AuCuFe2O4 [P-6m2] (+2.4% biaxial strain in the (0001) plane) was studied in SCAN+rVV10, where its average volume per atom equals 12.0 A^3/atom. K2BaIrO4 [I-4m2] (-2% biaxial strain in the (001) plane) was studied in MACE-MPA-0 (machine-learned potential), where its average volume per atom equals 17.8 A^3/atom. Mg2CdZnS4 [P3m1] was studied in r²SCAN, where its average volume per atom equals 22.5 A^3/atom. TaNO [C2/m] was studied in PBEsol, where its average volume per atom equals 13.4 A^3/atom. Experiment gives it a volume of 13.51 Å³/atom (diffraction).